Simulation summary

[TPSS] magnesium aluminate spinel, (001) plane strained biaxially by -4.5%: hole conductivity effective mass (directional harmonic mean) = 1.846 m0, elastic strain energy = 34.07 meV/atom, avg. in-plane stress (+ = tension) = -13.08 GPa
[DFT-LDA] orthorhombic indium(I) iodide (InI) (Cmcm, No. 63): hole conductivity effective mass (directional harmonic mean) = 0.154 m0
[GGA-PBEsol] 3C-silicon carbide: hole conductivity effective mass (directional harmonic mean) = 0.492 m0, modulus of rigidity (Hill average) = 187.1 GPa, polycrystalline Young's modulus (Hill) = 438.1 GPa, C11 = 390.0 GPa, C12 = 137.5 GPa; vs measured: hole mass = 0.45 m_e (3C), shear modulus = 192 GPa (zinc blende (3C, beta), quoted earlier experiment), Young's modulus = 480 GPa (β (3C), single crystal, whiskers, along whisker axis), C11 = 395 GPa, C12 = 142 GPa (β, single crystal, 298 K)
[rSCAN] beta-cristobalite silica (I4̄2d, No. 122), (001) plane strained biaxially by -1%: hole conductivity effective mass (directional harmonic mean) = 3.747 m0, elastic strain energy = 1.005 meV/atom, avg. in-plane stress (+ = tension) = -0.435 GPa
[GGA-PBEsol] GaAl3As4 (P-43m): hole conductivity effective mass (directional harmonic mean) = 0.194 m0
[GGA-PBEsol] rock-salt CaSe (Fm-3m): hole conductivity effective mass (directional harmonic mean) = 0.378 m0, modulus of rigidity (Hill average) = 35.06 GPa, polycrystalline Young's modulus (Hill) = 86.02 GPa, C11 = 119.6 GPa, C12 = 18.89 GPa
[GGA-PBEsol] rhombohedral ordered Sc₀.₅Al₀.₅N (R3m, No. 160), +1% strain applied along the [11̄00] axis (remark: doubtful): hole conductivity effective mass (directional harmonic mean) = 2.121 m0
[GLLB-SC] zinc-blende BP (F-43m), at 3 GPa: hole conductivity effective mass (directional harmonic mean) = 0.284 m0
[WC] zincite (zinc oxide), (0001) plane strained biaxially by +1.2%: hole conductivity effective mass (directional harmonic mean) = 0.399 m0, elastic strain energy = 2.001 meV/atom, avg. in-plane stress (+ = tension) = 2.038 GPa; vs measured: unstrained ZnO (wurtzite, P63mc): hole mass = 0.59 m_e (single value)
[GGA-PBE] rutile tin dioxide (P4₂/mnm, No. 136), +3% biaxial (001) strain at constant perpendicular cell length: hole conductivity effective mass (directional harmonic mean) = 1.518 m0
[GGA-PBEsol] GaAl3N4 (I-42m), -3% biaxial strain in the (100) plane (remark: doubtful): hole conductivity effective mass (directional harmonic mean) = 0.632 m0
[GGA-PBE] HfSiO4 (I41/amd): hole conductivity effective mass (directional harmonic mean) = 2.216 m0
[revPBE] rock-salt calcium sulfide (Fm3̄m, No. 225): hole conductivity effective mass (directional harmonic mean) = 0.530 m0
[GGA-PBEsol] MgZnTe2 (P-4m2), +0.5% biaxial strain in the (001) plane: hole conductivity effective mass (directional harmonic mean) = 0.279 m0, elastic strain energy = 0.210 meV/atom, avg. in-plane stress (+ = tension) = 0.239 GPa
[GGA-PBEsol] tetragonal AlB₂N₂P (I4̄m2, No. 119): hole conductivity effective mass (directional harmonic mean) = 0.371 m0, modulus of rigidity (Hill average) = 166.8 GPa, polycrystalline Young's modulus (Hill) = 398.1 GPa, C11 = 471.3 GPa, C12 = 32.12 GPa
[DFT-LDA] Mg6BiAs3 (Cm) (remark: doubtful): hole conductivity effective mass (directional harmonic mean) = 0.282 m0
[PBE+D3(BJ)] wurtzite AlN (P63mc), at 4.5 GPa: hole conductivity effective mass (directional harmonic mean) = 0.678 m0
[r2SCAN meta-GGA] tetragonal ordered Ga₀.₅Al₀.₅P (P4̄m2, No. 115), (110) plane strained biaxially by +3.6%: hole conductivity effective mass (directional harmonic mean) = 0.274 m0, elastic strain energy = 22.21 meV/atom, avg. in-plane stress (+ = tension) = 4.747 GPa
[DFT-LDA] chalcopyrite lithium gallium telluride: hole conductivity effective mass (directional harmonic mean) = 0.323 m0
[rSCAN] rhombohedral CaMgO₂ (R3̄m, No. 166): hole conductivity effective mass (directional harmonic mean) = 0.951 m0
[rSCAN] hexagonal lanthanum oxysulfide, at p = 16 GPa: hole conductivity effective mass (directional harmonic mean) = 1.617 m0
[GGA-PBEsol] cubic ordered K₁.₂₅Na₀.₇₅S (P4̄3m, No. 215) (remark: doubtful): hole conductivity effective mass (directional harmonic mean) = 4.277 m0
[GGA-PBE] tetragonal Al₂GaScN₄ (P4̄2m, No. 111): hole conductivity effective mass (directional harmonic mean) = 2.710 m0
[DFT-LDA] cubic lithium oxide (Li₂O) (Fm3̄m, No. 225), at p = 2.5 GPa: hole conductivity effective mass (directional harmonic mean) = 1.335 m0
[GGA-PBE] tetragonal ZnBeS₂ (P4̄m2, No. 115): hole conductivity effective mass (directional harmonic mean) = 0.447 m0
[GFN1-xTB (tight binding)] w-BN (P63mc), -0.8% biaxial strain in the (11-20) plane: hole conductivity effective mass (directional harmonic mean) = 0.982 m0, elastic strain energy = 2.436 meV/atom, avg. in-plane stress (+ = tension) = -8.369 GPa
[GLLB-SC] rock-salt barium selenide: hole conductivity effective mass (directional harmonic mean) = 0.548 m0
[DFT-LDA] frankdicksonite (barium fluoride): hole conductivity effective mass (directional harmonic mean) = 3.283 m0
[GGA-PBEsol] tetragonal ordered Ga₀.₅Al₀.₅Sb (P4̄m2, No. 115), (001) plane strained biaxially by -1.2%: hole conductivity effective mass (directional harmonic mean) = 0.098 m0, modulus of rigidity (Hill average) = 30.49 GPa, polycrystalline Young's modulus (Hill) = 77.51 GPa, C11 = 104.4 GPa, C12 = 23.27 GPa
[GGA-PBEsol] wurtzite zinc sulfide: hole conductivity effective mass (directional harmonic mean) = 0.426 m0, modulus of rigidity (Hill average) = 33.88 GPa, polycrystalline Young's modulus (Hill) = 88.97 GPa, C11 = 127.0 GPa, C12 = 60.71 GPa; vs measured: hole mass = 0.49 m_e (in the basal plane, top), shear modulus = 33.3 GPa (single crystal), Young's modulus = 87.3 GPa (single crystal), C11 = 124 GPa (wurtzite (2H), single crystal, 298 K), C12 = 59 GPa (single crystal, ultrasonic)
[GGA-PBEsol] cubic sodium oxide (Na₂O) (Fm3̄m, No. 225), -2% strain applied along the [001] axis (remark: doubtful): hole conductivity effective mass (directional harmonic mean) = 1.294 m0
[GLLB-SC] rock-salt barium oxide: hole conductivity effective mass (directional harmonic mean) = 1.041 m0